crystal	symmetry	system	functional	remark	result	lab value
cubic Li$_{2}$InSn	Fm-3m, #225	6 GPa	DFT-LDA	doubtful	Fermi-surface average of v$_{F}$ 11.83 10⁵ m/s	-
orthorhombic WTiO$_{4}$	Cmmm, #65	-	TPSS	-	density of states within about 0.2 eV of the Fermi energy 0.587 states/eV per atom	-
trigonal ordered GaTe$_{0.25}$Se$_{0.25}$S$_{0.5}$	P3m1, #156	-	PBE+D3(BJ)	-	lattice parameter a 3.765 angstrom; lattice parameter c 15.84 angstrom; ρ$_{calc}$ 4.695 g/cm³; mean NN distance 2.439 angstrom	-
hexagonal Fe$_{5}$Si$_{3}$	P6$_{3}$/mcm, #193	-2% (0001) biaxial strain	GGA-PBE	-	atomic volume 11.1 Å3/atom	unstrained Fe5Si3 (P63/mcm): volume = 11.58 Å³/atom (diffraction)
In5GaSe6	-	sheet, +1.2% biaxial strain in its plane	GGA-PBE	-	ΔE vs. the undeformed cell 1.586 meV atom⁻¹; avg. in-plane σ$_{2D}$ (tension > 0) 0.768 N/m	-
titanium aluminum carbide 312 MAX phase	-	-3% (0001) biaxial strain	GGA-PBEsol	-	atomic volume 11.9 Å3/atom	-
MgSO4	Cmcm	-1.5% biaxial strain in the (001) plane	GGA-PBEsol	-	CBM effective mass 0.50 m_e	-
monoclinic Si$_{6}$Ge$_{3}$CSn$_{2}$	Cm, #8	-0.75% (001) biaxial strain	GFN1-xTB (tight binding)	-	ΔE vs. the undeformed cell 0.952 meV atom⁻¹; ⟨σ$_{∥}$⟩ (tension positive) -0.959 GPa	-
Bi4SeTe5	-	sheet, +3.6% uniaxial strain in its plane, at right angles to a shortest lattice vector, other dimensions held	GGA-PBEsol	-	mean NN distance 3.068 angstrom; separation of the outermost nuclei along the surface normal 7.347 angstrom; shortest Te nearest-neighbour distance 3.043 angstrom; distance from tellurium to the furthest atom in its first coordination sphere 3.208 angstrom	-
marcasite-type osmium diphosphide	-	uniaxially strained by -2% along [100]	GW (G₀W₀@PBE)	-	calculated smallest valence-to-conduction band gap at the same k-point 1.023 eV	-
tetragonal Ta$_{2}$O$_{5}$ (tantalum pentoxide)	I4/mmm, #139	-	DFT-LDA	doubtful: it includes the strain energy of another functional's geometry	E − E(Pmmn) 185.5 meV atom⁻¹	-
tetragonal ordered Hf$_{0.5}$Ti$_{0.5}$O$_{2}$	P-42$_{1}$m, #113	uniaxially strained by -1% along [100]	r²SCAN	doubtful	CBM effective mass 3.61 m_e	-
PtSeTe	-	sheet, -0.5% biaxial strain in its plane	LDA (VWN)	-	calculated energy band gap 0.00 eV	-
hexagonal AlB$_{3}$N$_{4}$	P-6m2, #187	2 GPa	rev-vdW-DF2	-	lattice parameter a 2.634 angstrom; lattice parameter c 24.72 angstrom; ρ$_{calc}$ 2.582 g/cm³; mean NN distance 1.558 angstrom; shortest B nearest-neighbour distance 1.521 angstrom; distance from boron to the furthest atom in its first coordination sphere 1.521 angstrom	-
NaBaCo2F7	Imma	-	PBE+U	-	magnetization M 0.00 Bohr magnetons per atom	-
tetragonal CuW	P4/mmm, #123	-	DFT-LDA	-	min. optical phonon freq. at Γ (imag. as negative) 158.3 1/cm	-
trigonal Pb$_{5}$C$_{3}$Ge$_{2}$	P3m1, #156	-	GGA-PBEsol	-	density of states within about 0.2 eV of the Fermi energy 0.265 states/eV per atom	-
LaScTa2O8	No. 3	-	r²SCAN	-	formation energy -3.49 eV/atom	-
orthorhombic CuInSSe	Pmm2, #25	-	PET-MAD-S 1.6 (machine-learned potential)	-	atomic volume 22.8 Å3/atom	-
Pb2HfNbO6	No. 123	-	GGA-PBEsol	-	formation energy -2.35 eV/atom	-
MgCdZnS3	P3m1	-	PBE+D3	-	harmonic mean of the directional hole effective masses 0.472 m_e	-
W2CuAl5	P4/mmm	-0.8% uniaxial strain along [100]	GGA-PBE	-	calculated energy band gap 0.00 eV	-
rhombohedral Y$_{2}$SrTiO$_{6}$	R32, #155	-	MACE-MPA-0+D3(BJ) (machine-learned potential)	without LO-TO splitting	highest optical phonon frequency at Γ 678 1/cm	-
rhombohedral KAgBrI	R3m, #160	1.5 GPa	GGA-PBE	-	volumetric strain -6.509 %	-
trigonal TiSiC$_{2}$	P3m1, #156	-	PET-OMAD-S (machine-learned potential)	-	atomic volume 11.6 Å3/atom	-
monoclinic In$_{5}$GaAsP$_{2}$Sb$_{3}$	Pm, #6	-	MACE-MPA-0+D3(BJ) (machine-learned potential)	-	atomic volume 29.6 Å3/atom	-
hcp Rh	P63/mmc	at 4.5 GPa	AM05	-	calculated energy band gap 0.00 eV	Rh (Fm-3m) at ambient pressure: band gap = 0 eV (a metal, no gap)
rhombohedral CaGd$_{2}$Cu$_{13}$Tl$_{2}$	R-3m, #166	-	PBE+U	-	lattice parameter a 5.137 angstrom; lattice parameter c 38.50 angstrom	-
rocksalt vanadium carbide	Fm-3m, #225	biaxially strained by +1.6% in the (001) plane, cell otherwise fixed	GGA-PBEsol	-	min. optical phonon freq. at Γ (imag. as negative) 517.1 1/cm	-
zincblende zinc sulfide	F-43m, #216	biaxially strained by +3% in the (001) plane, cell otherwise fixed	PBE+D3	-	min. optical phonon freq. at Γ (imag. as negative) 252.7 1/cm	-
orthorhombic Ca$_{2}$OF$_{2}$	Cmmm, #65	4.5 GPa	HSEsol	-	calculated energy band gap 4.53 eV	-
monoclinic SnMoS$_{4}$	P2/m, #10	-	SCAN	-	density of states within about 0.2 eV of the Fermi energy 0.380 states/eV per atom	-